{"compound": "triclinic KCu₂AsS₃", "space_group": "P-1", "method": "HSE", "theoretical direct gap Eg^dir [eV]": 2.40, "ρ [g/cc]": 3.79, "decomposition energy (negative if stable) [meV atom⁻¹]": -3}
{"compound": "VAl", "space_group": "Cmmm", "method": "r²SCAN", "G-modulus [GPa]": 82, "Young's modulus E [GPa]": 198}
{"compound": "Sc3Te", "space_group": "Cmcm", "method": "r²SCAN", "remark": "the magnetic order is undecided", "net magnetic moment μ [μB/atom]": 0.24}
{"compound": "cubic Mg₃NF₃", "space_group": "Pm-3m", "system": "(210) facet", "method": "r²SCAN", "surface formation energy [J m⁻²]": 1.42}
{"compound": "6H-SrMnO3", "space_group": "P63/mmc", "method": "r²SCAN", "ρ [g/cc]": 5.59, "decomposition energy (negative if stable) [meV atom⁻¹]": 6, "cohesive energy Ec [eV atom⁻¹]": 5.33}
{"compound": "FeGaGe", "space_group": "Fddd", "system": "(111) surface", "method": "r²SCAN", "surface formation energy [J m⁻²]": 1.08}
{"compound": "orthorhombic AgGaTeSe", "space_group": "I2₁2₁2₁", "system": "(011) facet", "method": "r²SCAN", "surface formation energy [J m⁻²]": 0.29}
{"compound": "hexagonal Ca₂ZnGe₃", "space_group": "P6₃/mmc", "method": "r²SCAN", "ΔEf [eV atom⁻¹]": -0.57}
{"compound": "tetragonal Mo₅As₄", "space_group": "I4/m", "method": "r²SCAN", "cell volume per atom [Å³/atom]": 16.9}
{"compound": "Sr2P2S6", "space_group": "P21/c", "method": "diffusion Monte Carlo on cohesion (with LDA's fixed nodes, against r2SCAN+rVV10)", "diffusion Monte Carlo correction to the cohesive energy [eV atom⁻¹]": -0.17}
{"compound": "monoclinic Rb₂Mg₂S₃", "space_group": "C2/m", "method": "derived from r2SCAN and from AFQMC on cohesion (with the RPA's size correction)", "volumetric cohesive energy from auxiliary-field quantum Monte Carlo [eV/Å³]": 0.1279}
{"compound": "orthorhombic Ga₂VO₄", "space_group": "Imma", "method": "HSE", "bulk modulus K at the HSE06 level [GPa]": 202.6, "shear modulus calculated with the HSE06 hybrid functional [GPa]": 86, "Young's modulus calculated with HSE06 [GPa]": 227}
{"compound": "chalcopyrite MgSnAs₂", "space_group": "I-42d", "method": "HSE", "theoretical direct gap Eg^dir [eV]": 1.30}
{"compound": "W4MoO12", "space_group": "I4/mmm", "method": "HSE", "theoretical energy band gap [eV]": 0.00}
{"compound": "tetragonal KAg₂Te₂", "space_group": "I4/mmm", "method": "r2SCAN+rVV10", "first-step gravimetric O₂ capacity [%]": 0.8}
{"compound": "L12-ordered CoNi₃", "method": "r²SCAN", "ΔEf [eV atom⁻¹]": 0.02}
{"compound": "Nb3Fe8Al", "space_group": "P3m1", "method": "r²SCAN", "ρ [g/cc]": 7.73, "decomposition energy (negative if stable) [meV atom⁻¹]": 7, "cohesive energy Ec [eV atom⁻¹]": 5.12, "DOS at EF [per eV per atom]": 0.56}
{"compound": "MgB2C2", "space_group": "Cmce", "method": "r²SCAN", "ρ [g/cc]": 2.44, "decomposition energy (negative if stable) [meV atom⁻¹]": -117, "cohesive energy Ec [eV atom⁻¹]": 6.09}
{"compound": "orthorhombic Sm₃Co₂Ge₃", "space_group": "Cmcm", "system": "(001) facet, no spin", "method": "GGA-PBEsol", "surface formation energy [J m⁻²]": 1.12}
{"compound": "orthorhombic Lu₆Ni₂Sn", "space_group": "Immm", "method": "GGA-PBEsol", "cell volume per atom [Å³/atom]": 22.6, "experiment": "volume 22.88 Å³/atom (diffraction)"}
{"compound": "T2-phase Ta₅GeB₂", "method": "r²SCAN", "cell volume per atom [Å³/atom]": 14.2}
{"compound": "SrCaAl4O8", "space_group": "P21", "method": "the RPA on formation and cohesion (on r2SCAN's orbitals)", "RPA energy of formation ΔEf [eV atom⁻¹]": -3.38, "RPA cohesive energy [eV atom⁻¹]": 5.93}
{"compound": "monoclinic ScIrO₄", "space_group": "P2/c", "system": "(100) facet", "method": "r²SCAN", "WF [eV]": 6.55}
{"compound": "orthorhombic PrCuGe₂", "space_group": "Cmcm", "system": "(131) facet", "method": "r²SCAN", "WF [eV]": 3.94}